When Zn₃S₂Se in P6₃mc (pressure: 8 GPa) is calculated with B3PW91, the calculated E_g (direct) is 3.543 eV.
We ran GW (G0W0@r2SCAN) on calcium thioaluminate in I422 (-0.8% strain applied along the [100] axis) and found that its calculated E_g (direct) is 5.636 eV. Experimentally, unstrained CaAl2S4 (Fddd) has a band gap of 4.63 eV (single crystal, 300 K, optical energy gap).
We ran HSE06+D3 on tellurium(VI) fluoride in Im-3m (pressure: 6 GPa) and found that its calculated E_g (direct) is 7.399 eV.
We ran HSE06+D3 on C16H2Br2F10N4 in P-1 (at 6 GPa) and found that its calculated E_g (direct) is 2.523 eV and its directional harmonic mean hole mass ⟨1/m_h*⟩⁻¹ is 1.854 m0.
We ran GW (G0W0@PBE) on CsCdAs3O6 in R3 and found that its calculated E_g (direct) is 4.367 eV.
When C₁₀H₁₀Cl₂CdN₆O₂ in P-1 is calculated with rev-vdW-DF2, the calculated E_g (direct) is 2.417 eV.
We ran TPSSh on Pb₄SSe₂Te in P4mm (remark: doubtful) and found that its calculated E_g (direct) is 0.735 eV.
We ran hybrid DFT (HSE06) on CaLiSeF in P4/nmm and found that its calculated E_g (direct) is 4.039 eV.